Computed values

| crystal | symmetry | system | method | remark | result | observed |
|---|---|---|---|---|---|---|
| Mg3 O8 V2 | Cmce | - | r2SCAN+D3(BJ) | - | calculated largest Eg near the Fermi energy 3.740 eV; calculated energy gap between occupied and unoccupied states 3.740 eV | optical gap = 3.85 eV (fundamental absorption boundary, optical absorption) |
| Cr1 F6 Mg1 | R-3 | iron-for-chromium substitution (Fe_Cr), site fraction 1/4 | DFT-HSE06 | doubtful: the run may have ended in a false, metastable or unconverged electronic or spin state | calculated largest Eg near the Fermi energy 2.913 eV; calculated energy gap between occupied and unoccupied states 2.913 eV; total spin magnetic moment of the cell 8 Bohr magnetons; maximum local spin moment 2.005 Bohr magnetons | - |
| ordered Mg0.2Cd0.8Se | I-4 | antimony-for-selenium substitution (Sb_Se) (next to 4 Cd), site fraction 1/15 | HISS | - | calculated largest Eg near the Fermi energy 0.856 eV; calculated energy gap between occupied and unoccupied states 0.699 eV; total spin magnetic moment of the cell 1 Bohr magnetons; maximum local spin moment 0.347 Bohr magnetons | - |
| Ge1 O6 Sr2 Zr1 | Fm-3m | - | DFT-HSE06 | - | calculated largest Eg near the Fermi energy 5.971 eV; calculated energy gap between occupied and unoccupied states 5.971 eV | - |
| Hg3 S4 Se2 Zn3 | Pmm2 | tellurium-for-sulfur substitution (Te_S) (site 1 of 4), site fraction 1/8 | DFT-HSE06 | - | calculated largest Eg near the Fermi energy 0.963 eV; calculated energy gap between occupied and unoccupied states 0.963 eV | - |
| ordered MgZr0.5Ti0.5N2 | P2/m | phosphorus-for-nitrogen substitution (P_N) (next to 3 Mg, 1 Ti and 2 Zr), site fraction 1/16 | DFT-HSE06 | - | calculated largest Eg near the Fermi energy 1.505 eV; calculated energy gap between occupied and unoccupied states 1.505 eV | - |
| Ca4SeTe3 | Cmmm | - | DFT-HSE06 | - | calculated largest Eg near the Fermi energy 2.344 eV; calculated energy gap between occupied and unoccupied states 2.344 eV | - |
| Cd4Hg3Te7 | Imm2 | - | DFT-HSE06 | - | calculated largest Eg near the Fermi energy 0.828 eV; calculated energy gap between occupied and unoccupied states 0.828 eV | - |
| grossite CaAl4O7 | - | hafnium-for-calcium substitution (Hf_Ca), site fraction 1/4 | DFT-PBEsol | - | calculated largest Eg near the Fermi energy 4.016 eV; calculated energy gap between occupied and unoccupied states 0.000 eV | - |
| CsVS2O8 | P-3 | neutral Cs interstitial, 36-atom cell | HISS | doubtful | calculated largest Eg near the Fermi energy 3.080 eV | - |
| Cu1 La1 Sr1 Te3 | P-1 | neutral antisite lanthanum on the strontium sublattice (La_Sr), 36 atoms/cell | DFT-HSE06 | - | calculated largest Eg near the Fermi energy 0.945 eV; calculated energy gap between occupied and unoccupied states 0.000 eV | - |
| Cs1 F7 Y2 | Cmmm | chlorine-for-fluorine substitution (Cl_F) (site 2 of 3), site fraction 1/21 | HISS | - | calculated largest Eg near the Fermi energy 8.827 eV; calculated energy gap between occupied and unoccupied states 8.827 eV | - |
| Al1 N6 Sc4 Y1 | Pmmm | magnesium-for-scandium substitution (Mg_Sc) (site 2 of 2), site fraction 1/8 | N12 | - | calculated largest Eg near the Fermi energy 0.388 eV; calculated energy gap between occupied and unoccupied states 0.000 eV | - |
| 2H-SnS2 | P-3m1 | - | HSE06@PBE | - | calculated largest Eg near the Fermi energy 2.422 eV; calculated energy gap between occupied and unoccupied states 2.422 eV | band gap = 2.2 eV (CdI2 type, berndtite) |
| alpha-AgGaO2 | R-3m | chromium-for-gallium substitution (Cr_Ga), x_Cr = 14.3% | DFT-HSE06 | - | calculated largest Eg near the Fermi energy 2.126 eV; calculated energy gap between occupied and unoccupied states 2.126 eV; total spin magnetic moment of the cell 3 Bohr magnetons | undoped AgGaO2 (3-layer polytype, R-3m): band gap = 2.5 eV (powder, diffuse reflectance) |
| In2 P4 Sn1 Zn1 | I-42m | titanium-for-indium substitution (Ti_In), site fraction 1/8 | DFT-HSE06 | doubtful | calculated largest Eg near the Fermi energy 1.453 eV | - |